Computed values

r2SCAN+rVV10 predicts that NaCuBr4 (space group P2_1/c) has a computed band gap of 0.31 eV.
r²SCAN predicts that TiTaSi2As2 (space group P4mm) has an interband ε2 (3 eV) of 24 and an interband ε2 (5 eV) of 16.
r2SCAN+rVV10 gives K3As (space group P63/mmc) a volume of 36.4 Å³ per atom. In the lab, K3As (P63/mmc) shows a volume of 36.99 Å³/atom (diffraction).
r2SCAN+U+rVV10 gives MoF5 (space group C2/c) a nearest neighbours (Mo–F) of 1.84 Å.
HSE gives PdPtBr6 (space group P-31m) a computed band gap of 1.85 eV.
r²SCAN gives Ca3Mg4Zn4 (space group Immm) a states at the Fermi level of 0.61 per eV per atom.
r2SCAN+U gives Ba2SmMoO6 (space group P-1) a nearest neighbours (Mo–O) of 1.91 Å, a nearest neighbours (Sm–O) of 2.29 Å and a nearest neighbours (Ba–O) of 2.79 Å.
HSE predicts that C14H18N4O3 (space group P-1) has a computed band gap of 4.31 eV.
r2SCAN+rVV10 gives CsNaRuCl6 (space group C2) a mean Bader charge (Cs) of 0.90 e, a mean Bader charge (Na) of 0.88 e, a mean Bader charge (Ru) of 1.46 e and a mean Bader charge (Cl) of -0.54 e.
r2SCAN+rVV10 predicts that Fr3RbTe2 (space group P-4m2) has an electrons per atom (filled shells, Rb 4p) of 6.0, a band centre from the valence band top (filled shells, Rb 4p) of -11.44 eV, an electrons per atom (filled shells, Te 5s) of 1.9, a band centre from the valence band top (filled shells, Te 5s) of -9.07 eV, an electrons per atom (filled shells, Te 5p) of 5.3 and a band centre from the valence band top (filled shells, Te 5p) of -0.43 eV.
r2SCAN+rVV10 gives Ag6TaNbTe8 (space group P-4m2) a mean Bader basin volume (Ag) of 23.6 Å³, a mean Bader basin volume (Ta) of 17.6 Å³, a mean Bader basin volume (Nb) of 17.0 Å³ and a mean Bader basin volume (Te) of 41.8 Å³.
r2SCAN+U gives Fe3V(PO4)4 (space group Pm) a distance to the next valence band of its spin of 0.14 eV.
r²SCAN predicts that CaZrTaIr2 (space group I-4m2) has a colour CIELAB (L*) of 69, a colour CIELAB (a*) of 5, a colour CIELAB (b*) of 0.00 and a colour CIELAB (C*) of 5.
r2SCAN+U predicts that ZnNi2O3(O2) (space group C2/m) has a states at the Fermi level of 0.14 per eV per atom.
r²SCAN gives Sc6Fe2Zn (space group Immm) an electrons per atom (filled shells, Sc 3d) of 1.9, a band centre from the Fermi level (filled shells, Sc 3d) of -1.25 eV, an electrons per atom (filled shells, Fe 3d) of 6.9, a band centre from the Fermi level (filled shells, Fe 3d) of -2.30 eV, an electrons per atom (filled shells, Zn 3d) of 9.9 and a band centre from the Fermi level (filled shells, Zn 3d) of -6.91 eV.
HSE gives NaBiCoCl6 (space group P-31c) a computed band gap of 4.09 eV.
r2SCAN+rVV10 gives Cs2Sc7CCl18 (space group R-3) a site moments (C) of -0.04 μB.
r²SCAN predicts that Pt6CuGa (space group P4/mmm) has a permittivity at 633 nm (ε1) of -6.8 and a permittivity at 633 nm (ε2) of 26.
r²SCAN predicts that Y3Mg3PdCu2 (space group P-62m) has an interband ε2 (0.5 eV) of 101, an interband ε2 (0.75 eV) of 51, an interband ε2 (1 eV) of 32, an interband ε2 (1.25 eV) of 17, an interband ε2 (1.5 eV) of 15 and an interband ε2 (2 eV) of 17.
r2SCAN+rVV10 predicts that C11H12AgBrN2 (space group P-1) has an elastic constant (C11) of 21.7 GPa, an elastic constant (C12) of 7.6 GPa, an elastic constant (C13) of 7.3 GPa, an elastic constant (C22) of 30.3 GPa, an elastic constant (C23) of 11.0 GPa and an elastic constant (C33) of 27.7 GPa.
r²SCAN gives Zr5CuPb3 (space group P63/mcm) a states at Fermi level with spin-orbit coupling of 0.68 per eV per atom.
r²SCAN gives CuWO3F2 (space group P2_1/m) an elastic constant (C11) of 257 GPa, an elastic constant (C12) of 41.3 GPa, an elastic constant (C13) of 52.5 GPa, an elastic constant (C22) of 91.2 GPa, an elastic constant (C23) of 64.9 GPa and an elastic constant (C33) of 152 GPa.
r²SCAN predicts that YPdAl6 (space group P4/mmm) has a computed band gap of 0.00 eV.
r2SCAN shifted to the HSE06 gap + SOC predicts that La2AtBr5 (space group Pm) has an onset of direct absorption at 1 per μm of 3.41 eV, a computed onset above band gap of 0.04 eV, an onset of direct absorption at 10 per μm of 3.74 eV, a direct absorption at 589 nm of 0.00 per μm and an efficiency of an ideal solar cell 0.5 μm thick by direct absorption of 1.7 %.